{"compound": "GaAl4PAs4", "space_group": "Imm2, No. 44", "method": "HSE06", "theoretical energy gap [eV]": 2.1}
{"compound": "MgCd4Zn3S8", "space_group": "P3m1, No. 156", "system": "-0.8% uniaxial strain along [0001]", "method": "r2SCAN", "hole effective mass (harmonic mean over directions) [m_0]": 0.563, "energy difference ΔE with respect to the unstrained lattice [meV per atom]": 0.468, "uniaxial normal stress (compression negative) [GPa]": -0.710}
{"compound": "Sn4Se5S", "space_group": "C2/m", "method": "LDA", "electronic DOS in a window of about ±0.2 eV centered on the Fermi energy [states/eV per atom]": 0.322}
{"compound": "C6H4BBrO2", "space_group": "C2/c, No. 15", "system": "-2.25% biaxial strain in the (001) plane", "method": "r2SCAN", "remark": "doubtful", "hole effective mass (harmonic mean over directions) [m_0]": 3.071}
{"compound": "Pd12Sn3Sb", "space_group": "Fmm2, No. 42", "method": "r2SCAN", "remark": "doubtful: it includes the strain energy of another functional's geometry", "heat of formation [eV per atom]": -0.5}
{"compound": "C28H16S2", "space_group": "P21/c, No. 14", "system": "at 4.5 GPa", "method": "rVV10", "remark": "without LO-TO splitting", "ω_max(Γ) [cm-1]": 3236}
{"compound": "RbCrSe2", "space_group": "R-3m, No. 166", "method": "PET-OMat-S (machine-learned potential)", "remark": "without LO-TO splitting", "ω_max(Γ) [cm-1]": 248}
{"compound": "URuB4", "space_group": "Cmmm, No. 65", "system": "+3% uniaxial strain along [001]", "method": "r2SCAN+rVV10", "theoretical energy gap [eV]": 0.0}
{"compound": "HfZrO4", "space_group": "I41/a", "method": "HSE06@PBE", "theoretical energy gap [eV]": 6.3}
{"compound": "In5AlP5Sb", "space_group": "Pmm2, No. 25", "system": "+2% uniaxial strain along [100]", "method": "r2SCAN", "distance from aluminum to the furthest atom in its first coordination sphere [angstrom]": 2.447, "mean transverse normal strain [%]": -0.552}
{"compound": "Co5Au", "space_group": "Cmmm, No. 65", "method": "PBEsol", "heat of formation [eV per atom]": 0.1}
{"compound": "Ba3Sr3Pb2SiGe3", "space_group": "C2, No. 5", "method": "SevenNet-0 (machine-learned potential)", "mean atomic volume [Å^3/atom]": 35}
{"compound": "Sr3MoO6", "space_group": "C2/m", "system": "at 5 GPa", "method": "mBEEF", "theoretical lowest direct band-gap energy E_dir [eV]": 3.016}
{"compound": "FeTeCl7", "space_group": "P1, No. 1", "method": "rev-vdW-DF2", "magnetization M [Bohr magnetons per atom]": 0.6}
{"compound": "Ti3Mo5", "space_group": "P4/mmm", "method": "HSE03", "theoretical energy gap [eV]": 0.0}
{"compound": "Sc3Hf2TaIr6", "space_group": "Cmmm, No. 65", "method": "r2SCAN+SOC", "electronic DOS in a window of about ±0.4 eV centered on the Fermi energy [states/eV per atom]": 0.599}
{"compound": "Ni5Sn", "space_group": "Cmmm, No. 65", "system": "+3% biaxial strain in the (001) plane", "method": "r2SCAN", "mean atomic volume [Å^3/atom]": 12}
{"compound": "MoP2", "space_group": "Cmc21, No. 36", "system": "at 6 GPa", "method": "PBEsol", "mean atomic volume [Å^3/atom]": 14}
{"compound": "Ta2Co2Ag", "space_group": "P4/mbm, No. 127", "method": "r2SCAN", "C33 [GPa]": 358.1, "C44 [GPa]": 89.15, "VRH Poisson's ratio": 0.320, "longitudinal sound velocity vl (polycrystalline) [km s⁻¹]": 4.904, "polycrystalline shear wave velocity [km s⁻¹]": 2.521, "θD^el [K]": 344.1}
{"compound": "alpha-MoO3", "space_group": "Pnma, No. 62", "system": "+1.6% biaxial strain in the (100) plane", "method": "HSE06", "theoretical lowest direct band-gap energy E_dir [eV]": 4.332, "experimental value": "MoO3 (orthorhombic alpha-MoO3, Pnma): smallest direct gap 3.2 eV (nanostructure, diffuse reflectance spectroscopy)"}
{"compound": "A15 V3Au", "method": "r2SCAN", "heat of formation [eV per atom]": -0.1}
{"compound": "RuNiCo4", "space_group": "C2/m, No. 12", "system": "on the lattice of RuIrCo4", "method": "r2SCAN", "magnetization M [Bohr magnetons per atom]": 1.7}
{"compound": "Co2AgCu3", "space_group": "P4/mmm, No. 123", "method": "AM05", "magnetization M [Bohr magnetons per atom]": 0.6}
{"compound": "Ge2H6O2Se", "space_group": "Cmcm, No. 63", "method": "r2SCAN+D3(BJ)-ATM", "heat of formation [eV per atom]": 0.0}